Computed values

formula  space group  case  expt.  method  result
trigonal IrRu2O6  No. 164  -  -  DFT (r2SCAN)  lattice parameter a 3.445 Å; unit cell dimension c 8.261 Å; mass density 9.588 g/cm³; mean NN distance 2.070 Å; minimum distance from Ru to its nearest neighbors 2.068 Å; maximum distance from Ru to its first-shell neighbors 2.110 Å
monoclinic Ti3PbO7  No. 11  -  density 5790 kg/m³ (monoclinic)  DFT (r2SCAN)  lattice parameter a 6.611 Å; b 3.814 Å; unit cell dimension c 10.77 Å; mass density 5.718 g/cm³; mean NN distance 1.912 Å; β angle of the conventional unit cell 98.18 deg
cubic SnCoMn2  No. 216  -  a = 6.059 Å (polycrystal, powder XRD)  DFT (r2SCAN)  lattice parameter a 6.208 Å; mass density 7.984 g/cm³; mean NN distance 2.688 Å; minimum distance from Sn to its nearest neighbors 2.688 Å; maximum distance from Sn to its first-shell neighbors 2.688 Å
orthorhombic Pd4Nb3Si4  No. 71  -  -  DFT (r2SCAN)  lattice parameter a 3.873 Å; b 6.760 Å; unit cell dimension c 12.81 Å; mass density 8.085 g/cm³; mean NN distance 2.451 Å
tetragonal Ag2Pd5Te  No. 107  uniaxial [001] strain of +1.2%  -  DFT (r2SCAN)  lattice parameter a 6.703 Å; unit cell dimension c 5.903 Å; mass density 10.96 g/cm³; mean NN distance 2.666 Å; minimum distance from Ag to its nearest neighbors 2.793 Å; maximum distance from Ag to its first-shell neighbors 2.952 Å
orthorhombic TlK2Br3  No. 71  -  -  DFT-PBEsol  lattice parameter a 4.636 Å; b 6.546 Å; unit cell dimension c 13.94 Å; mass density 4.102 g/cm³; mean NN distance 3.272 Å
rhombohedral TiS2 (titanium disulfide)  No. 166  4 GPa  TiS2 (CdI2 type, P-3m1) at ambient pressure: density 3.242 g/cm³ (single crystal, measured density)  r²SCAN+D3(BJ)  lattice parameter a 3.348 Å; unit cell dimension c 17.65 Å; mass density 3.257 g/cm³; mean NN distance 2.392 Å; minimum distance from Ti to its nearest neighbors 2.392 Å; maximum distance from Ti to its first-shell neighbors 2.392 Å
tetragonal ordered Cu4Sn0.5Ge0.5  No. 89  -  -  DFT (r2SCAN)  lattice parameter a 4.880 Å; unit cell dimension c 5.902 Å; mass density 8.266 g/cm³; mean NN distance 2.432 Å; minimum distance from Cu to its nearest neighbors 2.388 Å; maximum distance from Cu to its first-shell neighbors 2.763 Å
monoclinic MgSiO3 (magnesium metasilicate)  No. 14  under biaxial strain of +1% in the (100) plane  unstrained MgSiO3 (enstatite (orthorhombic pyroxene), Pbca): density 3.198 g/cm³ (single crystal, 298 K)  DFT (r2SCAN)  lattice parameter a 18.18 Å; b 8.909 Å; unit cell dimension c 5.233 Å; mass density 3.146 g/cm³; mean NN distance 1.694 Å; minimum distance from Si to its nearest neighbors 1.587 Å
monoclinic Co3Ru7Mo2  No. 6  -  -  DFT-PBEsol  lattice parameter a 4.601 Å; b 2.665 Å; unit cell dimension c 12.58 Å; mass density 11.59 g/cm³; mean NN distance 2.572 Å; β angle of the conventional unit cell 90.14 deg
orthorhombic PtCoRhTa  No. 47  uniaxial [001] strain of -1%  -  DFT-PBEsol  lattice parameter a 3.750 Å; b 3.834 Å; unit cell dimension c 3.825 Å; mass density 16.24 g/cm³; mean NN distance 2.678 Å; minimum distance from Ta to its nearest neighbors 2.678 Å
tetragonal ScHf3As2  No. 115  -  -  DFT (r2SCAN)  lattice parameter a 3.852 Å; unit cell dimension c 7.610 Å; mass density 10.74 g/cm³; mean NN distance 2.758 Å
CuMoFe2Pt4  P4/mmm  -0.75% biaxial strain in the (001) plane  -  DFT-PBEsol  lattice parameter a 2.696 Å; unit cell dimension c 15.02 Å; mass density 15.99 g/cm³; mean NN distance 2.644 Å; minimum distance from Mo to its nearest neighbors 2.696 Å; maximum distance from Mo to its first-shell neighbors 2.759 Å
cubic Fe2CoSi  No. 225  -  a = 5.64 Å (295 K, powder XRD with Si standard)  DFT-PBEsol  lattice parameter a 5.515 Å; mass density 7.870 g/cm³; mean NN distance 2.388 Å
AlB4N5  I-4  -1.5% uniaxial strain along [001]  -  hybrid DFT (HSE06)  lattice parameter a 5.944 Å; unit cell dimension c 3.722 Å; mass density 3.542 g/cm³; mean NN distance 1.589 Å; minimum distance from N to its nearest neighbors 1.560 Å; maximum distance from N to its first-shell neighbors 1.608 Å
orthorhombic Sc4SbTe3  No. 69  -  -  DFT-PBEsol  lattice parameter a 8.205 Å; b 8.215 Å; unit cell dimension c 11.64 Å; mass density 5.795 g/cm³; mean NN distance 2.877 Å
cubic Co6BSnPb  No. 216  -  -  DFT-PBEsol  lattice parameter a 7.521 Å; mass density 10.78 g/cm³; mean NN distance 2.111 Å
monoclinic ordered InP0.5As0.5  No. 6  under biaxial strain of +1.6% in the (001) plane  -  DFT (r2SCAN)  lattice parameter a 7.472 Å; b 4.317 Å; unit cell dimension c 10.30 Å; mass density 5.031 g/cm³; mean NN distance 2.591 Å; minimum distance from P to its nearest neighbors 2.566 Å
tetragonal dimolybdenum nitride  -  uniaxial [110] strain of +1.6%  unstrained Mo2N (tetragonal, I41/amd): a = 4.21, c = 8.06 Å; unstrained Mo2N (β, tetragonal, I41/amd): density 9.3 g/cm³  DFT (r2SCAN)  lattice parameter a 4.288 Å; unit cell dimension c 7.885 Å; mass density 9.436 g/cm³; mean NN distance 2.086 Å; minimum distance from N to its nearest neighbors 2.086 Å; maximum distance from N to its first-shell neighbors 2.147 Å
triclinic In7N3Sb2As2  No. 1  2 GPa  -  DFT (r2SCAN)  lattice parameter a 6.917 Å; b 6.928 Å; unit cell dimension c 6.955 Å; mass density 6.465 g/cm³; mean NN distance 2.355 Å; minimum distance from In to its nearest neighbors 2.188 Å
orthorhombic IrLu5LaTe2  No. 38  -  -  DFT (r2SCAN)  lattice parameter a 3.925 Å; b 14.93 Å; unit cell dimension c 8.037 Å; mass density 10.30 g/cm³; mean NN distance 2.955 Å
orthorhombic NaFeF3 (sodium iron trifluoride)  No. 63  uniaxial [010] strain of +1%  NaFeF3 (Cmcm): a = 3.138, b = 10.209, c = 7.459 Å (300 K, diffraction, on the paper's own axes)  DFT-PBEsol  lattice parameter a 2.918 Å; b 10.56 Å; unit cell dimension c 7.436 Å; mass density 3.936 g/cm³; mean NN distance 2.109 Å; minimum distance from Fe to its nearest neighbors 2.024 Å
orthorhombic Mn4ScLuC4  No. 22  under biaxial strain of +2.4% in the (001) plane  -  DFT (r2SCAN)  lattice parameter a 6.351 Å; b 8.286 Å; unit cell dimension c 8.402 Å; mass density 7.326 g/cm³; mean NN distance 2.007 Å; minimum distance from C to its nearest neighbors 1.884 Å
rhombohedral Al3Sc2BN6  No. 146  under biaxial strain of +2% in the (0001) plane  -  DFT-PBEsol  lattice parameter a 5.589 Å; unit cell dimension c 14.32 Å; mass density 3.418 g/cm³; mean NN distance 1.812 Å; minimum distance from B to its nearest neighbors 1.603 Å; maximum distance from B to its first-shell neighbors 1.735 Å
monoclinic ordered Ge0.8Si0.2C  No. 8  -  -  DFT (r2SCAN)  lattice parameter a 17.02 Å; b 3.147 Å; unit cell dimension c 4.586 Å; mass density 5.316 g/cm³; mean NN distance 1.844 Å; β angle of the conventional unit cell 105.6 deg
tetragonal UNTe  No. 129  -  a = 3.929, c = 7.617 Å (PbFCl type), density 10.24 g/cm³ (PbFCl type, measured directly, not X-ray density, direct density measurement)  rVV10  lattice parameter a 3.907 Å; unit cell dimension c 8.512 Å; mass density 9.704 g/cm³; mean NN distance 2.611 Å
α-dipotassium ditelluride  -  0.5 GPa  KTe (P-62m) at ambient pressure: a = 9.664, c = 6.478 Å (diffraction)  DFT (r2SCAN)  lattice parameter a 9.481 Å; mean K-site bond distance (CN = 6) 3.552 Å
tetragonal Al8Cu4Np  No. 139  under biaxial strain of +3% in the (001) plane  -  DFT-PBEsol  lattice parameter a 9.001 Å; unit cell dimension c 4.970 Å; mass density 5.832 g/cm³; mean NN distance 2.636 Å; minimum distance from Np to its nearest neighbors 3.119 Å; maximum distance from Np to its first-shell neighbors 3.416 Å
tetragonal Pt10AlTiP2  No. 139  -  -  DFT (r2SCAN)  lattice parameter a 5.559 Å; unit cell dimension c 13.68 Å; mass density 16.40 g/cm³; mean NN distance 2.540 Å
monoclinic Pd4Ni2Co6Fe3  No. 8  ordered Cm structure with 67% unlike-atom pairs  -  DFT-PBEsol  lattice parameter a 4.449 Å; b 7.697 Å; unit cell dimension c 10.53 Å; mass density 9.915 g/cm³; mean NN distance 2.481 Å; β angle of the conventional unit cell 98.55 deg
tetragonal InCo2Nb2  No. 127  -  -  DFT (r2SCAN)  lattice parameter a 7.026 Å; unit cell dimension c 3.071 Å; mass density 9.169 g/cm³; mean NN distance 2.579 Å; minimum distance from Nb to its nearest neighbors 2.554 Å; maximum distance from Nb to its first-shell neighbors 2.594 Å
trigonal CuBaO6I  No. 149  -  -  DFT (r2SCAN)  lattice parameter a 5.182 Å; unit cell dimension c 5.754 Å; mass density 5.258 g/cm³; mean NN distance 1.984 Å